DFT (LDA) predicts that LaHg$_{2}$Al (Fm$\bar{3}$m, #225) has an elastic constant C$_{11}$ of 85.19 GPa, an elastic constant C$_{12}$ of 69.50 GPa and an elastic constant C$_{44}$ of -0.69 GPa.
r²SCAN+rVV10 gives NiSbSe4 (C2/m) (at 1 GPa) a calculated band gap E$_{g}$ of 0.00 eV.
DFT-HSE06 predicts that CuAlGaTe4 (P222) (remark: doubtful: it includes the strain energy of another functional's geometry) has an E$_{form}$ of -0.36 eV per atom.
HSE06+D3 predicts that beta-TeO$_{2}$ (Pbca, #61) has a distance from tellurium to the furthest atom in its first coordination sphere of 2.124 angstrom.
DFT-PBEsol predicts that BeO (Fm-3m) has a bulk elastic modulus of 254 GPa. Experimentally, BeO (P63mc) has a bulk modulus of 214 GPa (room temperature or extrapolated to static limit).
LDA (VWN) predicts that SbGaN$_{2}$ (P$\bar{3}$m1, #164) has an electronic DOS in a window of about ±0.4 eV centered on the Fermi energy of 0.175 states/eV per atom.
DFT-r2SCAN gives Sr$_{2}$CoGe (R3m, #160) (uniaxial strain ∥ [0001]: -1%) a volume of 30.6 Å3/atom.
DFT-HSE06 predicts that MgSnSb2 (I-42d) has a calculated band gap E$_{g}$ of 0.99 eV.
DFT-PBEsol gives α-NiMoO$_{4}$ (+2.4% (100) biaxial strain, out-of-plane dimension fixed) a maximum spin magnetic moment on a single atom of 1.536 μB, an elastic strain energy of 13.66 meV/atom and a half-trace of the in-plane stress tensor (compression negative) of 7.160 GPa. Experiment gives unstrained NiMoO4 (C2/m) an ordered moment of 1.45 μB (for Ni, 1.5 K, neutron powder diffraction).
HSE06+BSE gives Rb$_{2}$NaCoH$_{6}$ (P$\bar{3}$m1, #164) (+1.2% shear, axes [0001] and [1$\bar{1}$00]) a median optical excitation energy of 6.939 eV.
DFT-PBEsol predicts that AgCo$_{4}$Ni$_{3}$ (P3m1, #156) has an electronic DOS in a window of about ±0.2 eV centered on the Fermi energy of 1.048 states/eV per atom, a spin polarization near the Fermi level of -67.12 %, a shear modulus (VRH average) of 85.61 GPa, a Young's modulus E in the Hill approximation of 226.1 GPa, an elastic constant C$_{11}$ of 356.0 GPa and an elastic constant C$_{12}$ of 168.9 GPa.
PET-MAD-S 1.6 (machine-learned potential) gives Mo$_{15}$Sn$_{2}$Se$_{19}$ (R$\bar{3}$c, #167) (remark: without LO-TO splitting) a top zone-centre optical mode of 273 cm-1.
DFT-HSE06 gives LaEuTi2O6 (P4/mmm) a maximum spin magnetic moment on a single atom of 6.713 μB.
rev-vdW-DF2 predicts that VTe$_{2}$ (P6$_{3}$mc, #186) (under 0.5 GPa pressure) (remark: doubtful) has a net spin moment of 0.25 μB per atom.
MACE-MPA-0 (machine-learned potential) predicts that In$_{4}$GaN$_{4}$As (I$\bar{4}$m2, #119) has a lowest optical-branch frequency at the BZ center (negative for an imaginary mode) of 36.13 cm-1.
DFT-r2SCAN predicts that MgCdHgTe$_{3}$ (C222$_{1}$, #20) has a volume of 34.8 Å3/atom.
PBEsol+DMFT gives Ca4RuO6 (R-3c) (-2.4% uniaxial strain along [0001]) a largest paramagnetic-state d-shell local moment at long times of 1.671 μB and a max. d-shell μ$_{inst}$ of 2.038 μB.
WC gives SrPd$_{5}$Ge$_{2}$ (Immm, #71) an electronic DOS in a window of about ±0.2 eV centered on the Fermi energy of 0.422 states/eV per atom.
DFT (LDA) predicts that ordered K$_{0.5}$Na$_{0.5}$Mg$_{0.5}$Cd$_{0.5}$Bi (Pmm2, #25) has an E$_{form}$ of -0.42 eV per atom.
DFT-PBEsol predicts that In$_{4}$Co (Ibam, #72) (in the Mg$_{4}$Co lattice) (remark: doubtful) has an electronic DOS in a window of about ±0.2 eV centered on the Fermi energy of 0.622 states/eV per atom, a spin polarization near the Fermi level of -33.78 % and a maximum spin magnetic moment on a single atom of 0.421 μB.
DFT-r2SCAN gives TiSnO$_{4}$ (I$\bar{4}$m2, #119) an E$_{form}$ of -2.56 eV per atom.
PET-MAD-S 1.6 (machine-learned potential) gives HgAl8 (I4/mmm) a volume of 16.7 Å3/atom.
optB88-vdW predicts that AlVSe$_{4}$ (P2/m, #10) (remark: doubtful: it includes the strain energy of another functional's geometry) has an E$_{form}$ of -0.69 eV per atom.
DFT-HSE06 gives TiNbRh$_{6}$In$_{4}$ (Pmmm, #47) an electronic DOS in a window of about ±0.4 eV centered on the Fermi energy of 0.452 states/eV per atom.